DFT results

[HSE03] Rh4Ni (#87): lowest optical phonon at the zone centre (negative if imaginary) = 142.5 cm⁻¹
[HSE] hawleyite (CdS), +2% uniaxial strain along [110]: calculated band gap = 1.83 eV; vs experimental value: unstrained CdS (sphalerite, F-43m): band gap 2.42 eV (298 K)
[GGA-PBEsol] SrY2O4 (#227): calculated band gap = 3.78 eV; vs experimental value: SrY2O4 (Pnma): band gap 6.1 eV (vacuum-ultraviolet reflectance)
[GGA-PBEsol] Sc7AlN8 (#123) (remark: without LO-TO splitting): highest zone-center phonon = 755 cm⁻¹
[r²SCAN] NaHS (I4/m): static dielectric constant = 9.2
[r2SCAN+rVV10] W2V2CN3 (#6): density of states within about 0.2 eV of the Fermi level = 0.379 states/eV per atom
[r²SCAN] AuCNS (#58): formation energy = 0.38 eV per atom
[DFT-LDA] MgCdS2 (#115): calculated smallest direct gap = 2.021 eV
[DFT-LDA] hexagonal RhB: volume = 9.8 Å³ per atom
[GGA-PBEsol] zinc-blende BP (F-43m), -2% uniaxial strain along [110]: energy relative to the unstrained cell = 5.765 meV/atom, uniaxial stress, positive in tension = -8.072 GPa
[G0W0+BSE] CaBi2HfO6 (#146), -3.6% biaxial strain in the (0001) plane, other dimensions held: binding energy of the lowest direct exciton = 0.368 eV, energy of the lowest bright exciton = 4.068 eV, refractive index at 589 nm with excitons = 2.508
[DFT-LDA] NbW3 (#71), at 2 GPa: density of states within about 0.2 eV of the Fermi level = 0.400 states/eV per atom, mean Fermi velocity = 7.785 10⁵ m/s
[GGA-PBEsol] HfZr2C3 (#156), -0.8% biaxial strain in the (0001) plane: volume = 15.8 Å³ per atom
[SCAN] inverse Heusler Mn2RuSn (#216): magnetic moment = 2.00 μB per atom
[SevenNet-0 (machine-learned potential)] HfRuRhIn (#216): longitudinal speed of sound in a polycrystal = 4.431 km/s, transverse speed of sound in a polycrystal = 1.748 km/s, elastic Debye temperature = 229.9 K
[r²SCAN] Zn4S2SeTe (#115): electron effective mass = 0.16 electron masses
[PET-OMat-S (machine-learned potential)] TiCo5 (#65): formation energy = -0.15 eV per atom
[GFN1-xTB (tight binding)] Nb7Au (#123), at 16 GPa (remark: doubtful: it relaxed to a cell whose proportions differ from the given one's by over 8%): volume = 16.2 Å³ per atom
[HSE] LiCa2SbO (#123): density = 3.758 g/cm³, mean distance to the nearest neighbour = 2.473 Å, lattice constant a = 4.773 Å, lattice constant c = 4.360 Å, mean distance from the Sb site to its 12 nearest neighbours = 3.280 Å
[optB88-vdW] LaHF2 (#160): volume = 13.1 Å³ per atom
[r²SCAN] CuMgZnAlTe4 (#82): formation energy = -0.60 eV per atom
[HSE] AlBNP (#26): calculated smallest direct gap = 1.929 eV
[BLYP] YNi2Ge (#166): volume = 17.6 Å³ per atom
[HSE] NiAuAg2 (#160): density of states within about 0.2 eV of the Fermi level = 0.286 states/eV per atom, spin polarisation near the Fermi level = -17.14 %, largest spin moment on one atom = 1.188 μB
[DFT-LDA] NaLiMg2I6 (#8): calculated smallest direct gap = 3.071 eV
[r²SCAN] InAlN2 (#8): density = 5.495 g/cm³, mean distance to the nearest neighbour = 1.958 Å, lattice constant a = 12.12 Å, lattice constant b = 3.306 Å, lattice constant c = 5.783 Å, β of the conventional cell = 117.7 °
[GGA-PBEsol] BeCd2S2Se (#44) (remark: doubtful): mean electronic relative permittivity = 6.495, long-wavelength refractive index (mean over directions) = 2.549
[DFT-LDA] BeAg2SiTe4 (#82): hole mass (harmonic mean over directions) = 0.201 m_e
[HSE] Li5NI2 (Immm) (remark: doubtful: it includes the strain energy of another functional's geometry): formation energy = -0.93 eV per atom
[r²SCAN] Pd2Zn3 (R-3m): volume = 14.0 Å³ per atom
[r2SCAN+rVV10] TaCu3 (#225): formation energy = 0.11 eV per atom
[HSEsol] TiMo2CN2 (#8): calculated band gap = 0.00 eV